Calculated properties

DFT-HSE06 gives SnTe (Pnma, orthorhombic) a computed E_gap of 0.32 eV. When SnTe (rock-salt, Fm-3m) is measured, the band gap is 0.3 eV (0 K, direct).
r²SCAN linear response, mean field gives KFeSe2 (C2/c, monoclinic) (transition: Néel) a mean-field Néel temperature T_N from linear-response theory of 1736 K.
DFT-PBE predicts that VAu3 (Pm-3m, cubic) has a mass density of 15.24 g/cm³, a decomposition energy ΔE_d (compound minus competing phases) of 113 meV/atom, an energy of cohesion of 3.55 eV/atom and a total DOS at the Fermi energy of 1.03 per eV per atom.
r²SCAN+rVV10 predicts that Rb2CuRhCl6 (Fm-3m) has a ΔE_f of -1.46 eV/atom.
DFT-PBE predicts that MnNi8Sb (P4/m, tetragonal) has a net magnetic moment μ of 0.00 Bohr magnetons per atom.
a test of r²SCAN+U's magnetic order (no splitting calculated) gives MnTiF5 (C2/c) an average altermagnetic splitting ⟨ΔE⟩ from HSE06 of 0.000 eV.
DFT-PBE gives Cs2LiNbS4 (Fddd) a mass density of 3.01 g/cm³, a decomposition energy ΔE_d (compound minus competing phases) of -135 meV/atom and an energy of cohesion of 4.08 eV/atom.
DFT-r2SCAN gives CaBe2Sb2 (P-3m1, trigonal) a ΔE_f of -0.40 eV/atom.
DFT-PBE gives Pr2Lu4O9 (C2/m, monoclinic) a ΔE_f of -3.38 eV/atom.
r²SCAN+rVV10 predicts that Cs3Cr2H3F6 (R3m) has a net magnetic moment μ of 0.00 Bohr magnetons per atom.
DFT-r2SCAN gives Sr2Mn2NiAs3 (P63/mmc, hexagonal) a ΔE_f of -0.90 eV/atom.
DFT-HSE06 gives Ac2S3 (Pnma, orthorhombic) a computed E_gap of 2.11 eV.
the Wannier-Mott model (on r²SCAN's masses and permittivity) gives KInSn2S6 (C2/m, monoclinic) an excitonic binding energy E_B from the Mott–Wannier model of 0.303 eV and a Wannier-Mott exciton radius of 5.2 Å.
DFT-r2SCAN predicts that LuCdAl (P63mc) has a ΔE_f of -0.38 eV/atom.
r²SCAN+rVV10 predicts that ThOs2Si2 (I4/mmm, tetragonal) has an average volume per atom of 17.3 A^3/atom.
DFT-r2SCAN gives KRh2SbTe3 (Pm, monoclinic) a net magnetic moment μ of 0.00 Bohr magnetons per atom.
DFT-r2SCAN predicts that hilgardite-1A (Ca2B5O9Cl·H2O) (P1, triclinic) has an average volume per atom of 10.3 A^3/atom. Experiment gives it a volume of 10.24 Å³/atom (297 K, diffraction).
r²SCAN+rVV10 gives Sr2HfGeO6 (C2/m, monoclinic) a ΔE_f of -3.16 eV/atom.
DFT-PBE gives YbB6 (Pm-3m) a ΔE_f of -0.41 eV/atom.
DFT-PBE predicts that Mg3Mn5O12 (P1, triclinic) has a maximum local magnetic moment of 3.55 Bohr magnetons, a J_s of 0.00 T and an energy by which FM order is favored over the best competing order of -78 meV per magnetic atom.
r²SCAN+U gives Li5Ti3O8 (F222, orthorhombic) a maximum local magnetic moment of 0.33 Bohr magnetons, a J_s of 0.00 T and an energy by which FM order is favored over the best competing order of -4 meV per magnetic atom.
DFT-r2SCAN gives CuScZr2S6 (P-31m, trigonal) a mass density of 3.94 g/cm³, a decomposition energy ΔE_d (compound minus competing phases) of 60 meV/atom and an energy of cohesion of 5.34 eV/atom.
r²SCAN+rVV10 gives Li4MnGaAs3 (Pmmn, orthorhombic) a maximum local magnetic moment of 3.98 Bohr magnetons, a J_s of 0.00 T and an energy by which FM order is favored over the best competing order of -474 meV per magnetic atom.
r²SCAN+U predicts that molysite (FeCl3) has an average volume per atom of 24.7 A^3/atom. In the lab, it shows a volume of 23.04 Å³/atom (diffraction).
r²SCAN+D4 gives CuSi2O5 (Imm2, orthorhombic) a ΔE_f of -2.40 eV/atom.
DFT-r2SCAN predicts that Cs2BaGe4 (P3m1, trigonal) has an average volume per atom of 50.7 A^3/atom.
DFT-r2SCAN gives LiCrTi2O6 (R3, rhombohedral) a maximum local magnetic moment of 2.35 Bohr magnetons.
DFT-PBE predicts that GaSCl (Pca21) has an average volume per atom of 29.1 A^3/atom.
r²SCAN+rVV10 gives GdNi4P2 (P42/mnm, tetragonal) a net magnetic moment μ of 0.00 Bohr magnetons per atom.
r²SCAN+U predicts that V2F9 (P1) has a mass density of 3.20 g/cm³ and a decomposition energy ΔE_d (compound minus competing phases) of 29 meV/atom.
DFT-PBE predicts that Rb2AuAs (Cmcm, orthorhombic) has a ΔE_f of -0.49 eV/atom.
DFT-r2SCAN gives Th4Rh7Ge6 (Im-3m, cubic) an average volume per atom of 18.6 A^3/atom.